First-principles data

With DFT-r2SCAN, we obtain for SnPdRhY (F-43m) a mean Bader charge (Y) of 1.69 e, a mean Bader charge (Rh) of -1.03 e, a mean Bader charge (Pd) of -0.81 e and a mean Bader charge (Sn) of 0.16 e.

Calculations on AuNbTi2 (P4/mmm) with DFT-r2SCAN yield a states at the Fermi level of 1.08 per eV per atom.

Calculations on Au5Pd2Y (Pbam) with DFT-r2SCAN yield an absorption of a small sphere in water (400 to 700 nm) of 19 μm²/μm³ and an absorption of a small sphere in water (700 to 1350 nm) of 4.9 μm²/μm³.

With DFT-HSE06, we obtain for CuYTe2 (P2/m) a calculated least direct gap of 1.16 eV, a calculated band gap with spin-orbit coupling of 0.42 eV and a calculated least direct gap with spin-orbit coupling of 0.89 eV. In experiments on CuYTe2 (low-temperature trigonal, P-3m1), the band gap is 0.6 eV (ceramic).

Calculations on BaSiS3 (C2/c) with r2SCAN+rVV10 yield a calculated least direct gap of 3.24 eV.

With DFT-r2SCAN, we obtain for Ga3Zn2 (P-3m1) a unscreened plasma energy of free electrons of 9.85 eV, a least unscreened plasma energy over polarisations of 9.03 eV, a lowest plasmon of 13.11 eV, a plasmonic quality −ε1/ε2 at 633 nm of 1.8, a sunlight absorbed by an opaque piece of 13 % and a daylight through a 10 nm film of 13 %.

With DFT-r2SCAN, we obtain for Ni7Ca2P4 (Pmn2_1) a nearest neighbours (Ni–P) of 2.13 Å and a nearest neighbours (Ca–P) of 2.82 Å.

With DFT-r2SCAN, we obtain for FeW2B2 (Immm) an elastic constant (C11) of 508 GPa, an elastic constant (C12) of 185 GPa, an elastic constant (C13) of 247 GPa, an elastic constant (C22) of 581 GPa, an elastic constant (C23) of 165 GPa and an elastic constant (C33) of 589 GPa.

Calculations on Ru5VTa2 (Pbam) with DFT-r2SCAN yield a mean interband ε2 from 800 to 2500 nm of 42.

With DFT-r2SCAN, we obtain for Ga8CoHo2 (P4/mmm) an electrons per atom (filled shells, Ga 4p) of 2.0 and a band centre from the Fermi level (filled shells, Ga 4p) of -3.63 eV.

With r2SCAN+U, we obtain for neptunite (Ti2Fe2LiNa2KSi8O24) a magnetisation of 0.20 T.

With DFT-r2SCAN, we obtain for ordered GeSe0.8S0.2 (C2/m) a states at the Fermi level of 0.001 per eV per atom.

With DFT-r2SCAN, we obtain for Rh2TaYSb2 (Pmn2_1) an electron effective mass of 1.00 m_e.

Calculations on PtRu3Y2 (R-3m) with DFT-r2SCAN yield a states at the Fermi level of 0.52 per eV per atom.

With r2SCAN+rVV10, we obtain for CdBiKBr6 (P-31c) an electron density of states mass of 1.8 m_e, an effective density of conduction states at 300 K of 6.2e+19 per cm³, a distance to the next conduction band of 0.00 eV, a hole mass of 11 m_e, a hole density of states mass of 16 m_e and an effective density of valence states at 300 K of 1.5e+21 per cm³.

With DFT-r2SCAN, we obtain for Au2Mg3Ca2 (C2/m) a reflectance (450 nm) of 70 %, a reflectance (550 nm) of 73 %, a reflectance (633 nm) of 74 % and a reflectance (650 nm) of 74 %.